Simulation summary

With PBE, we obtain for dhcp Co a lattice parameter along the a axis of 2.491 angstrom and a lattice parameter c of 8.071 angstrom.
Calculations on trigonal ScInAl2O6 (No. 164) with PBEsol yield a static k value of 13.3.
With r²SCAN, we obtain for a (100) slab of tetragonal LaIrGe3 (No. 107) (film thickness 6.7 Å) an E_vac − E_F of 4.10 eV.
Calculations on a slab model of the (0001) surface of Sb (t ≈ 11 Å, outermost Sb atoms replaced with Sn) with PBE yield an electronic density of states near the Fermi level (within about 0.2 eV) of 0.557 states/eV per atom.
With PBE, we obtain for substitutional N on the O site (N_O) (next to 2 Hf) in tetragonal ordered Hf0.5Zr0.5O2 (No. 115) (-1% equibiaxial strain parallel to (001), N doping level 6.25%) a cell spin magnetic moment of 1 μB and a maximum spin magnetic moment on a single atom of 0.415 μB.
Calculations on the (11-20) surface of MgAl2Si2 (P-3m1) (6.1 Å film) with LDA yield an electronic density of states near the Fermi level (within about 0.2 eV) of 0.334 states/eV per atom.
Calculations on TiMo (Pm-3m) with WC yield an electronic density of states near the Fermi level (within about 0.4 eV) of 1.433 states/eV per atom.
Calculations on trigonal Sn3Si5Ge4 (No. 157) with PBEsol yield an electronic density of states near the Fermi level (within about 0.4 eV) of 0.087 states/eV per atom and a SnGe3–SnSi3 mixing energy (P3m1 endmembers as reference) of 14.45 meV/atom.
Calculations on substitutional B on the N site (B_N) (site 1 of 3) in rhombohedral ordered Zr0.2Ti0.8N (No. 166) (1 of 20 replaced) with r²SCAN yield a substitutional energy of 2.50 eV.
Calculations on the (110) surface of PtAl4 (I4/m) (13.1 Å film) with PBE (remark: doubtful: it includes the strain energy of another functional's geometry) yield a γ_surf of 0.63 J/m2.
With HSE06, we obtain for the (100) surface of PNbS4 (I-4) (8.4 Å film) (remark: doubtful: the cells may differ in a second way, such as a distortion that only some of them made, so their differences needn't come from the stated change) an ionization potential (IP) of 6.35 eV.
With r²SCAN, we obtain for a (110) slab of tetragonal ordered Hf0.5Ti0.5N (No. 123) (film thickness 8.8 Å) an electronic density of states near the Fermi level (within about 0.2 eV) of 0.452 states/eV per atom.
Calculations on neutral H in an interstitial position (H_i) in monoclinic ordered Sn0.5Si4.5C (No. 8) (supercell size: 36 atoms) with PBEsol yield an electronic density of states near the Fermi level (within about 0.4 eV) of 0.154 states/eV per atom.
Calculations on a slab model of the (0001) surface of FeCo2 (around 12 Å thick, {111} surface in the parent cubic setting) with rSCAN yield a total magnetic moment per atom of 2.13 μ_B/atom.
Calculations on substitutional Pt on the Ni site (Pt_Ni) in cubic NiRu3Al4 (No. 229) (1 of 4 replaced) with PBEsol yield a lattice parameter along the a axis of 5.918 angstrom, an avg. dopant–NN distance (8 neighbors) of 2.607 angstrom and an atomic volume change ΔΩ/Ω_0 of 0.889 %.
With WC, we obtain for N substituting for O (site 1 of 10) in Ta3SbO10 (Pm) (10% N) a theoretical largest gap near E_F of 0.742 eV and a theoretical gap between the highest occupied and lowest unoccupied levels of 0.742 eV.
With HSE06@PBE, we obtain for a (110) slab of tetragonal CaGeN2 (No. 122) (film thickness 3.8 Å) an E_vac − E_CBM of 2.47 eV.
Calculations on a (11-20) slab of hexagonal TaPbSe2 (No. 187) (film thickness 3.5 Å) with PBE yield a ⟨d_NN⟩ of 2.678 angstrom, a film thickness (nucleus to nucleus) of 2.207 angstrom and a minimum distance between any two atoms of 2.561 angstrom.
With r²SCAN, we obtain for the (10-10) surface of PdNiSi (P-62m) (5.3 Å film) an electronic density of states near the Fermi level (within about 0.2 eV) of 0.384 states/eV per atom.
With rev-vdW-DF2, we obtain for substitutional Sb on the Te site (Sb_Te) in hexagonal MoTe2 (1 of 16 replaced) a lattice parameter along the a axis of 3.529 angstrom, a lattice parameter c of 13.91 angstrom, an avg. dopant–NN distance (3 neighbors) of 2.776 angstrom and an atomic volume change ΔΩ/Ω_0 of -1.240 %.
Calculations on HfZr3N4 (Pmmm) with PBE yield an electronic density of states near the Fermi level (within about 0.4 eV) of 0.314 states/eV per atom.
With HSE06@PBE, we obtain for orthorhombic ordered Mg0.25Cd0.75S (No. 38) a theoretical largest gap near E_F of 2.367 eV and a theoretical gap between the highest occupied and lowest unoccupied levels of 2.367 eV.
With LDA, we obtain for substitutional Bi on the Te site (Bi_Te) (site 3 of 4) in trigonal ordered W0.5Mo0.5Te2 (No. 164) (1 of 24 replaced) (remark: doubtful: it includes the strain energy of another functional's geometry) a substitutional energy of 1.39 eV.
Calculations on tetragonal ordered Ga0.25Al0.75N (No. 111) ((001) biaxial strain, ε_∥ = -3%) with PBE yield a theoretical largest gap near E_F of 3.253 eV and a theoretical gap between the highest occupied and lowest unoccupied levels of 3.253 eV. In experiments on Ga0.25Al0.75N (alloy, P63mc), the band gap is 5.2 eV (film, doped, 295 K, photoluminescence).